Computed values

| compound | space group | system | lab value | functional | remark | result |
|---|---|---|---|---|---|---|
| GeNi3PtSi3 | Pm, #6 | +1.6% biaxial strain in the (001) plane, other dimensions held | - | rVV10 | - | average DOS within approximately ±0.2 eV of the Fermi level 0.355 states/eV per atom; E(ε) − E(0) 6.930 meV per atom; half-trace of the in-plane stress tensor (compression negative) 4.900 GPa |
| CdS3SeZn3 | P3m1, #156 | - | - | optB88-vdW | - | conduction-band effective mass 0.12 m_e |
| lutetium orthotantalate | P1, #1 | - | - | HSEsol | - | calculated VBM–CBM gap 4.72 eV |
| Br2ClCsPb | P4/mmm, #123 | -4.5% uniaxial strain along [100], other dimensions held | unstrained Br2ClCsPb (alloy, Pnma): band gap 2.59 eV | LDA | - | calculated VBM–CBM gap 0.74 eV |
| L12 AuAg3 | Pm-3m | - | - | PBEsol | - | density 12.96 g/cm^3; average nearest-neighbour interatomic distance 2.868 Å; cell parameter a 4.056 Å; average Ag-site bond length (12 nearest neighbors) 2.868 Å |
| magnesium diiodide | R-3m, #166 | -2.4% biaxial strain in the (0001) plane, other dimensions held | - | vdW-DF | - | lowest ω_opt(Γ) (< 0 if imaginary) 62.65 cm^-1 |
| Hf2S8SnW | C2/m, #12 | - | - | PBE | - | average Hf-site bond length (6 nearest neighbors) 2.550 Å |
| Ti3InN4 | Pm-3m | - | - | AM05 | - | average DOS within approximately ±0.2 eV of the Fermi level 0.442 states/eV per atom |
| In4SSeTe2 | - | freestanding sheet, +0.75% uniaxial strain along a shortest lattice vector | - | PBE | - | in-plane transverse strain -0.190 % |
| AlGa2InO8Zn2 | Pm, #6 | - | - | LDA | - | conduction-band effective mass 0.22 m_e |
| FeNi3Si8 | Cmmm | - | - | PET-OMat-S (machine-learned potential) | - | isotropic shear modulus μ (Hill approximation) 41.51 GPa; Hill-averaged Young's modulus 113.8 GPa |
| cubic strontium titanium trioxide | Pm-3m, #221 | -2.4% uniaxial strain along [110] | unstrained SrTiO3 (Pm-3m): volume 11.91 Å³/atom (diffraction) | MACE-MPA-0 (machine-learned potential) | - | average volume per atom 12.1 Å^3/atom |
| magnesium metastannate | C2/m, #12 | - | - | PBEsol | - | enthalpy of formation -2.13 eV atom⁻¹ |
| Se5Sn3Te | P3m1, #156 | - | - | PBE+D3(BJ) | - | density 6.163 g/cm^3; average nearest-neighbour interatomic distance 2.758 Å; cell parameter a 3.863 Å; c lattice constant 18.32 Å; average Sn-site bond length (6 nearest neighbors) 2.769 Å |
| face-centered cubic aluminium | - | started as R-3m | volume 16.60 Å³/atom (diffraction) | optB88-vdW | - | average volume per atom 16.6 Å^3/atom |
| Hg6MgZr | P-6m2, #187 | - | - | BLYP | - | calculated VBM–CBM gap 0.00 eV |
| 2H graphite (carbon) | - | - | - | MACE-MPA-0 (machine-learned potential) | doubtful: it includes the strain energy of another functional's geometry | E − E(R-3m, form 1) 0.640 meV per atom |
| O6Pb2SbSc | P4/mmm, #123 | -2% uniaxial strain along [110] | - | MACE-MPA-0 (machine-learned potential) | - | average volume per atom 13.7 Å^3/atom |
| Sc2Co2N3Cl3 | P-6m2 | - | - | SevenNet-l3i5 (machine-learned potential) | not the ground state | enthalpy of formation -0.74 eV atom⁻¹ |
| pyrite-type platinum dibismuthide | - | - | - | PET-MAD-S 1.6 (machine-learned potential) | - | enthalpy of formation -0.27 eV atom⁻¹ |
| Li2NbO6Ta | P4/m, #83 | at 2 GPa | - | MACE-MPA-0 (machine-learned potential) | - | average volume per atom 11.6 Å^3/atom |
| Al3In2N6Y | Cm, #8 | -0.5% biaxial strain in the (001) plane | - | PBEsol | - | distance from yttrium to the furthest atom in its first coordination sphere 2.219 Å; εzz (z normal to the (001) plane) 0.466 % |
| Br2Cl3F3 | Cm, #8 | -3.6% uniaxial strain along [010] | - | LDA | doubtful: it relaxed to a cell whose proportions differ from the given one's by over 8% | conduction-band effective mass 0.90 m_e |
| C3Ge3HfSi5 | P3m1, #156 | - | - | SCAN | doubtful | average DOS within approximately ±0.4 eV of the Fermi level 0.294 states/eV per atom |
| manganous carbonate | R-3c, #167 | on the lattice of ZnCO3 | unstrained MnCO3 (calcite, R-3c): ordered moment 5 μB (for Mn) | PBEsol | - | highest spin magnetic moment among all atomic sites 4.077 μB |
| FeCoB | Ima2 | -0.75% biaxial strain in the (001) plane | - | LDA | - | average DOS within approximately ±0.2 eV of the Fermi level 0.858 states/eV per atom; spin polarisation near the Fermi level -29.05 %; highest spin magnetic moment among all atomic sites 1.742 μB |
| CdTe2Zn | P-4m2, #115 | -1.5% uniaxial strain along [100], other dimensions held | - | PBEsol | - | E(ε) − E(0) 1.882 meV per atom; uniaxial stress (+ tensile, − compressive) -1.141 GPa |
| Co3Fe2Ni3 | Pmmm, #47 | +4.5% biaxial strain in the (001) plane | - | SevenNet-0 (machine-learned potential) | - | average volume per atom 11.2 Å^3/atom |
| Co9Ta2Ti | P4/mmm, #123 | at 5 GPa | - | PBEsol | - | average volume per atom 11.1 Å^3/atom |
| CdGeI6 | - | freestanding sheet, +1.6% biaxial strain in its plane | - | PBEsol | - | calculated VBM–CBM gap 0.47 eV |
| InGaN2 | Cm | -4.5% uniaxial strain along [001] | In0.5Ga0.5N (alloy, wurtzite, P63mc): band gap 1.75 eV (film, 295 K, optical absorption) | HSE06@PBE | - | calculated direct band gap 1.522 eV |
| CHfMoN | P-6, #174 | at 4 GPa | - | PW91 | - | calculated VBM–CBM gap 0.00 eV |